{"formula": "InGaAlSb3", "sg": "#156", "xc": "PET-MAD-S 1.6+D3(BJ) (machine-learned potential)", "VRH shear modulus G [GPa]": 23.84, "aggregate Young's modulus Y (VRH) [GPa]": 61.42, "C11 [GPa]": 83.97, "C12 [GPa]": 31.72, "C13 [GPa]": 27.35, "C33 [GPa]": 94.50}
{"formula": "magnesite (MgCO3)", "sg": "#167", "case": "+1% biaxial strain parallel to (0001)", "xc": "PBE", "average volume per atom [Å^3/atom]": 9.7, "observed": "unstrained MgCO3 (R-3c): volume 9.31 Å³/atom (297 K, diffraction)"}
{"formula": "SiC", "sg": "#187", "xc": "LDA", "average volume per atom [Å^3/atom]": 8.8, "observed": "SiC (R3m): volume 10.33 Å³/atom (diffraction)"}
{"formula": "Sn2WMoS8", "sg": "#25", "xc": "rev-vdW-DF2", "remark": "doubtful: it includes the strain energy of another functional's geometry", "E_f [eV atom⁻¹]": -0.46}
{"formula": "Ta2Mo2Ge3Si5", "sg": "#38", "xc": "r2SCAN", "E_f [eV atom⁻¹]": -0.26}
{"formula": "Li2SrSiO4", "sg": "#152", "xc": "HSE06@PBE", "theoretical bandgap [eV]": 6.48}
{"formula": "MgCdSn2O6", "sg": "#146", "case": "+1% biaxial strain parallel to (0001)", "xc": "PBE", "a [Å]": 5.510, "lattice parameter c [Å]": 14.53, "volumetric mass density [g/cm3]": 6.132, "mean nearest-neighbour (NN) spacing [Å]": 2.104, "distance from oxygen to the closest atom in its first coordination shell [Å]": 2.080, "longest O bond length in the first coordination shell [Å]": 2.243}
{"formula": "In", "sg": "Im-3m", "case": "-1% uniaxial strain along [111]", "xc": "BLYP", "average volume per atom [Å^3/atom]": 31.5, "observed": "unstrained In (I4/mmm): volume 26.02 Å³/atom (diffraction)"}
{"formula": "CrWN2", "sg": "#25", "case": "+1% uniaxial deformation along [010]", "xc": "MACE-MPA-0 (machine-learned potential)", "average volume per atom [Å^3/atom]": 9.1}
{"formula": "LaSc2BiO6", "sg": "#146", "xc": "MACE-MPA-0+D3(BJ) (machine-learned potential)", "remark": "without LO-TO splitting", "maximum zone-center phonon frequency (no LO-TO splitting) [cm^-1]": 649}
{"formula": "ZrWTaC3", "sg": "P3m1", "xc": "revPBE", "density of electronic states g(E) within roughly 0.2 eV on either side of the Fermi level [states/eV per atom]": 0.344}
{"formula": "Mg2AsI", "sg": "#160", "xc": "PET-OMat-S+D3(BJ) (machine-learned potential)", "softest optical mode frequency at q = 0 (negative if unstable) [cm^-1]": 41.41}
{"formula": "Mo2S3Se", "case": "sheet", "xc": "HSE06@PBE", "theoretical lowest direct bandgap [eV]": 2.142}
{"formula": "Sr2HfMnO6", "sg": "#123", "case": "-1% uniaxial deformation along [001]", "xc": "PET-OMat-S (machine-learned potential)", "remark": "not the ground state", "strain energy [meV/atom]": 1.185, "axial stress under uniaxial loading (tensile positive) [GPa]": -2.978}
{"formula": "GaAl2BAs4", "sg": "#6", "xc": "PBE", "volumetric mass density [g/cm3]": 4.292, "mean nearest-neighbour (NN) spacing [Å]": 2.295, "a [Å]": 6.408, "lattice constant b [Å]": 3.860, "lattice parameter c [Å]": 6.792, "conventional unit-cell parameter β [°]": 90.06}
{"formula": "hexagonal close-packed Ti", "xc": "SevenNet-l3i5 (machine-learned potential)", "bulk modulus B0 [GPa]": 118, "observed": "bulk modulus 110 GPa (commercial purity)"}
{"formula": "hexagonal close-packed Ni", "xc": "revPBE", "density of electronic states g(E) within roughly 0.2 eV on either side of the Fermi level [states/eV per atom]": 2.104, "spin polarization ratio near the Fermi energy [%]": -84.01, "highest spin magnetic moment among all atomic sites [Bohr magnetons]": 0.675, "observed": "Ni (Fm-3m): ordered moment 0.6 μB (for Ni, reduced to saturation at 0 K)"}
{"formula": "CrTaN2", "sg": "#123", "xc": "MACE-MPA-0 (machine-learned potential)", "C11 [GPa]": 284.3, "C12 [GPa]": 298.2, "C13 [GPa]": 119.0, "C33 [GPa]": 474.3, "C44 [GPa]": 5.63}
{"formula": "Cd2AsCl", "sg": "#156", "xc": "PET-OMAD-S+D3(BJ) (machine-learned potential)", "VRH shear modulus G [GPa]": 8.02, "aggregate Young's modulus Y (VRH) [GPa]": 22.16, "C11 [GPa]": 67.18, "C12 [GPa]": 50.18, "C13 [GPa]": 19.72, "C33 [GPa]": 25.07}
{"formula": "MgSn5O6", "sg": "Pm", "case": "at 5 GPa", "xc": "PBE+D3(BJ)", "conduction-band effective mass [mₑ]": 0.55}
{"formula": "MoSeTe", "sg": "#187", "case": "-1% biaxial strain parallel to (0001)", "xc": "rev-vdW-DF2", "softest optical mode frequency at q = 0 (negative if unstable) [cm^-1]": 26.80}
{"formula": "ordered W0.5Mo0.5O3", "sg": "#35", "case": "+2% uniaxial deformation along [100]", "xc": "vdW-DF-C09", "theoretical lowest direct bandgap [eV]": 1.275}
{"formula": "KTaO3", "sg": "#148", "xc": "GLLB-SC", "mh* (harmonic average over directions) [mₑ]": 2.638}
{"formula": "ordered InTe0.5S0.5", "sg": "#166", "case": "at 4 gigapascals", "xc": "PBEsol", "relative change in volume ΔV/V0 [%]": -5.904}
{"formula": "NaBeAs", "sg": "#194", "case": "initial space group P63mc", "xc": "PBE", "E_f [eV atom⁻¹]": -0.39}
{"formula": "ordered SnS0.5Se0.5", "sg": "#31", "case": "at 1.5 gigapascals", "xc": "rVV10", "theoretical lowest direct bandgap [eV]": 0.798}
{"formula": "MgCdZn2Se4", "sg": "#6", "case": "+0.8% biaxial strain parallel to (001)", "xc": "PET-MAD-S 1.6+D3(BJ) (machine-learned potential)", "average volume per atom [Å^3/atom]": 24.9}
{"formula": "PdGeO2", "sg": "#166", "case": "+2.4% biaxial strain parallel to (0001)", "xc": "MACE-MPA-0 (machine-learned potential)", "strain energy [meV/atom]": 6.710, "average in-plane normal stress (+ tensile, − compressive) [GPa]": 3.622}
{"formula": "TiSiO4", "sg": "#65", "xc": "revTPSS", "remark": "doubtful: it includes the strain energy of another functional's geometry", "E_f [eV atom⁻¹]": -2.82}
{"formula": "ordered Sn0.75Ge0.25O", "sg": "#4", "case": "-3% biaxial strain parallel to (010)", "xc": "LDA", "mh* (harmonic average over directions) [mₑ]": 1.562, "strain energy [meV/atom]": 10.23, "average in-plane normal stress (+ tensile, − compressive) [GPa]": -3.460}
{"formula": "LaYPt4Ga4", "sg": "#99", "case": "at 8 gigapascals", "xc": "PBEsol", "a [Å]": 4.077, "lattice parameter c [Å]": 10.56, "volumetric mass density [g/cm3]": 12.18, "mean nearest-neighbour (NN) spacing [Å]": 2.578, "distance from platinum to the closest atom in its first coordination shell [Å]": 2.371, "longest Pt bond length in the first coordination shell [Å]": 2.515}
{"formula": "SnGeSi2O8", "sg": "#5", "case": "+2% biaxial strain parallel to (010)", "xc": "PBE", "theoretical bandgap [eV]": 3.30}